Sr$_4$Te$_3$S (space group Pm$\bar{3}$m) was studied in DFT (PBEsol), where its lattice parameter along the a axis equals 6.481 Å, its crystal density equals 4.668 g cm⁻³, its mean nearest-neighbor separation equals 3.241 Å, its distance from tellurium to the closest atom in its first coordination shell equals 3.241 Å and its longest Te bond length in the first coordination shell equals 3.241 Å.

Within HSE06 hybrid DFT, Rb$_2$TiBr$_4$I$_2$ (space group C2/m) is found to have an atomic volume of 37.3 Å3/atom.

Within optB88-vdW, Ta$_2$Nb$_3$Ag (space group Cmmm) (remark: doubtful: it includes the strain energy of another functional's geometry) is found to have a ΔH$_f$ of 0.13 eV/atom.

Experimentally, HgMoO4 (C2/c) has a volume of 13.58 Å³/atom (diffraction). HgMoO$_4$ (space group P2/c) was studied in TPSS, where its atomic volume equals 13.4 Å3/atom.

TaRuNiPt (space group Pmmm) was studied in SevenNet-0 (machine-learned potential), where its min. optical phonon freq. at Γ (imag. as negative) equals 76.08 cm-1.

YAgO$_3$ (space group R$\bar{3}$c) (on the lattice of YCuO3) was studied in r2SCAN meta-GGA (remark: doubtful), where its average DOS within approximately ±0.2 eV of the Fermi level equals 0.113 states/eV per atom.

Within RPA@r2SCAN, Ta$_2$Cr$_3$ (space group I4/mmm) is found to have a ΔH$_f$ of 0.00 eV/atom.

Within r2SCAN meta-GGA, Sr2Pd3AuBi4 (space group P-4m2) is found to have a ΔH$_f$ of -0.59 eV/atom.

CsCl-type BaS (at 3 GPa) was studied in r2SCAN meta-GGA (remark: doubtful), where its harmonic mean of the directional hole effective masses equals 0.465 m₀.

Within DFT (PBEsol), Cd$_5$Hg$_3$S$_8$ (space group P3m1) (-1.6% biaxial strain in the (11-20) plane) is found to have an atomic volume of 24.7 Å3/atom.

Within PET-OMAD-S (machine-learned potential), Mg$_2$SnZnO$_4$ (space group P2/m) (at 16 GPa) is found to have an atomic volume of 10.2 Å3/atom.

HfTi3Si2Ge2 (space group Pm) was studied in DFT-LDA, where its calculated bandgap energy equals 0.00 eV.